Within hybrid DFT (HSE06), NbRbSe3 (#36) (on the lattice of RbNbS3) is found to have a calculated band gap of 0.0 eV. Within GAM, ZnZr3N (Pmmm) is found to have a volume of 18 Å³/atom. Within HISS, ordered Ga0.6Al0.4As0.8Sb0.2 (#8) is found to have a calculated band gap of 1.9 eV. Within DFT (r2SCAN), Al2MgS2Se2 (#3) is found to have a volume of 24 Å³/atom. ordered Zr0.75Ti0.25O2 (#215) (+1.6% biaxial strain in the (001) plane, other dimensions held) was studied in DFT (r2SCAN), where its wavenumber of the lowest-lying optical phonon at the Brillouin zone centre (negative if imaginary) equals 114.0 1/cm, its ⟨ε_∞⟩ equals 5.331, its orientationally averaged refractive index in the long-wavelength limit equals 2.309 and its linear birefringence (e-ray index minus o-ray index) equals 0.006. Within DFT-PBEsol, Ba2AuCu (R3m) (-2.4% uniaxial strain along [1-100]) is found to have a volume of 36 Å³/atom. Within DFT (r2SCAN), iron monoboride (FeB) (#63) (+2.25% shear strain between [100] and [001]) is found to have a mean nearest-neighbor separation of 1.950 Å, a shortest Fe–neighbor distance in the first coordination shell of 2.125 Å and a longest center-to-vertex distance in the Fe coordination polyhedron of 2.186 Å. GaInTe (#156) was studied in HISS+SOC, where its DOS within ~0.2 eV of E_F equals 0.240 states/eV per atom and its Fermi-surface average of v_F equals 8.054 10⁵ m/s. Within rVV10, In2Pb2STe4 (#164) is found to have a formation energy from the elements of -0.3 eV per atom. GaSSeTl (#12) was studied in rVV10, where its formation energy from the elements equals -0.3 eV per atom. Within LAK, strontium orthoplumbate (Sr2PbO4) (#64) (remark: doubtful: it includes the strain energy of another functional's geometry) is found to have a formation energy from the elements of -2.3 eV per atom. Experimentally, Sr2PbO4 (Pbam) has a formation enthalpy of -1565 kJ/mol (powder, 298.15 K, isoperibol solution calorimetry in 6M HCl). half-Heusler GeHfPt (#216) was studied in DFT (LDA) (remark: without LO-TO splitting), where its maximum zone-center phonon frequency (no LO-TO splitting) equals 187 1/cm. Cu4InSc (#216) was studied in HSE03, where its volume equals 15 Å³/atom. CdS7Zn6 (#160) was studied in MACE-MPA-0 (machine-learned potential), where its compression modulus equals 67 GPa. Within hybrid DFT (HSE06), Cr3Rh (#221) is found to have a wavenumber of the lowest-lying optical phonon at the Brillouin zone centre (negative if imaginary) of 172.6 1/cm. Within PET-OMat-S (machine-learned potential), CdCoMg2Zn2 (#12) is found to have a compression modulus of 73 GPa.